Calculated properties

Q: What does PBE+D3(BJ) give for MoWSe4 (space group Pmmn) (-4.5% [001] uniaxial strain)?
A: The V/N is 19.2 Å³/atom.

Task: estimate the BLYP+D3 result for Ga4Sb3As (space group Cm) (+1% biaxial strain in the (001) plane).
Answer: V/N 29.6 Å³/atom

Q: What does PET-OMat-S (machine-learned potential) give for W4NbTaTi2 (space group P2/m) (-0.75% [100] uniaxial strain)?
A: The V/N is 16.6 Å³/atom.

Q: What does MACE-MPA-0 (machine-learned potential) give for Ba2LaSbO6 (space group R-3)?
A: The V/N is 16.6 Å³/atom.

Q: What does PBEsol give for HfGeSi2O8 (space group Immm)?
A: The V/N is 9.4 Å³/atom.

Q: What does PET-OMat-S (machine-learned potential) give for Pt6TiSi2 (space group P-6) (-3% biaxial strain in the (0001) plane)?
A: The V/N is 15.1 Å³/atom.

Q: What does PBEsol give for SnGeTe2 (space group P4/mmm)?
A: The V/N is 28.5 Å³/atom.

Task: estimate the BLYP result for NbRe (space group Cmmm).
Answer: V/N 17.0 Å³/atom

Measurements on unstrained BaTiO3 (R3m) find a volume of 12.84 Å³/atom (diffraction).
Task: estimate the PBE result for rhombohedral barium titanate (space group R3m) (-0.5% [0001] uniaxial strain).
Answer: V/N 13.5 Å³/atom

Experiment gives NiS (R3m) a volume of 13.96 Å³/atom (diffraction).
Q: What does PBEsol give for NiS (space group P63/mmc)?
A: The V/N is 14.8 Å³/atom.

Q: What does CHGNet 0.3.0 (machine-learned potential) give for TaVSe4 (space group Cmmm) (+1.5% [001] uniaxial strain)?
A: The V/N is 23.0 Å³/atom.

Measurements on SnMnCs2Te4 (Fddd) find a volume of 41.67 Å³/atom (diffraction).
Task: estimate the MACE-MPA-0 (machine-learned potential) result for SnMnCs2Te4 (space group Fddd).
Answer: V/N 44.5 Å³/atom

Q: What does EAM (force field) give for PtCo2Fe (space group P2/m)?
A: The V/N is 11.9 Å³/atom.

Q: What does SevenNet-l3i5 (machine-learned potential) give for Au2CuSn3 (space group P-3m1)?
A: The V/N is 22.3 Å³/atom.

Task: estimate the PBE result for SnGeSi14 (space group P-42m).
Answer: V/N 21.5 Å³/atom

Q: What does GFN1-xTB (tight binding) give for SnSi4C5 (space group I-4)?
A: The V/N is 11.6 Å³/atom.

Experimentally, MoN (P63mc) has a volume of 10.01 Å³/atom (diffraction).
Task: estimate the PBEsol result for δ-molybdenum mononitride (space group P63mc).
Answer: V/N 9.8 Å³/atom

Task: estimate the LDA result for GeSiO4 (space group C2) (under 3 GPa pressure).
Answer: V/N 13.0 Å³/atom

Task: estimate the PET-OMat-S (machine-learned potential) result for NiPtRh2 (space group P3m1).
Answer: V/N 13.9 Å³/atom

Q: What does PET-OMat-S (machine-learned potential) give for InSc2YN4 (space group I-4m2) (-0.8% [110] uniaxial strain)?
A: The V/N is 12.7 Å³/atom.

Task: estimate the PBE+D3(BJ) result for SnGeSi (space group P3m1) (-1% [11-20] uniaxial strain).
Answer: V/N 25.9 Å³/atom

Q: What does PBEsol give for Mo2Co (space group Fm-3m) (at 16 GPa)?
A: The V/N is 14.3 Å³/atom.

Task: estimate the EAM (force field) result for Co6MoTi (space group P-6m2) ((0001) plane strained biaxially by -1.2%).
Answer: V/N 12.2 Å³/atom

Measurements on SnRb2As2 (Ibam) find a volume of 36.15 Å³/atom (diffraction).
Q: What does r2SCAN give for SnRb2As2 (space group Ibam)?
A: The V/N is 36.9 Å³/atom.